{"formula": "K2PtCl6-type Rb2MnCl6", "xc": "PBE", "cell volume per atom [Å³ per atom]": 29.0, "experiment": "volume = 26.45 Å³/atom (diffraction)"}
{"formula": "CeNi2GeP", "sg": "I4mm", "xc": "r2SCAN", "maximum local magnetic moment [Bohr magnetons]": 0.65, "magnetic polarization J [T]": 0.00, "absolute DOS spin polarization at E_F [%]": 0.0, "energy gain of the FM state over the most stable alternative spin configuration [meV per magnetic atom]": -26}
{"formula": "Rb4PtC16Cl6", "sg": "Cm", "xc": "r²SCAN+rVV10", "modulus of elasticity in shear [GPa]": 36, "Young's modulus (Y) [GPa]": 90}
{"formula": "SrYMnFeO6", "sg": "P-1", "xc": "r²SCAN+U", "maximum local magnetic moment [Bohr magnetons]": 3.92, "magnetic polarization J [T]": 0.83, "energy gain of the FM state over the most stable alternative spin configuration [meV per magnetic atom]": 5}
{"formula": "Cs4CaCdO4", "sg": "P21212", "xc": "r2SCAN", "magnetic moment [Bohr magnetons per atom]": 0.00}
{"formula": "BaFeH8", "sg": "I-4m2", "xc": "r2SCAN", "cell volume per atom [Å³ per atom]": 9.3}
{"formula": "Ti2BN", "sg": "Cmcm", "xc": "r2SCAN", "cell volume per atom [Å³ per atom]": 10.1}
{"formula": "manganese disulfide (MnS2)", "sg": "Pnnm", "xc": "r²SCAN+rVV10", "cell volume per atom [Å³ per atom]": 18.5, "experiment": "MnS2 (Pa-3): volume = 18.76 Å³/atom (diffraction)"}
{"formula": "Cs2NaNbF6", "sg": "Fm-3m", "xc": "HSE06", "calculated electronic band gap [eV]": 2.29}
{"formula": "β-ferrous sulfate", "xc": "r²SCAN+U", "calculated smallest valence-to-conduction band separation at the same k-point [eV]": 3.53}
{"formula": "CaZn2Ge2", "sg": "I4/mmm", "xc": "PBE", "magnetic moment [Bohr magnetons per atom]": 0.00}
{"formula": "MgZr3Nb6", "sg": "P4/mmm", "xc": "r2SCAN", "modulus of elasticity in shear [GPa]": 14, "Young's modulus (Y) [GPa]": 40}
{"formula": "TlMo3Te3", "sg": "P63/m", "xc": "r²SCAN+rVV10", "D_calc [g/cm3]": 8.04, "E_compound − E_competing phases [meV atom⁻¹]": -87, "crystal binding energy relative to isolated atoms [eV/atom]": 4.32}
{"formula": "PbMn2O4", "sg": "Ama2", "case": "transition: Néel", "xc": "r²SCAN+U+rVV10 fit to orders, mean field", "mean-field Néel temperature T_N from energy mapping [K]": 116}
{"formula": "LiCoCl2", "sg": "R-3m", "xc": "r²SCAN+rVV10", "D_calc [g/cm3]": 3.58, "E_compound − E_competing phases [meV atom⁻¹]": 250, "crystal binding energy relative to isolated atoms [eV/atom]": 3.52}
{"formula": "CsTiF4", "sg": "P4/mmm", "xc": "r²SCAN+U", "magnetic moment [Bohr magnetons per atom]": 0.00}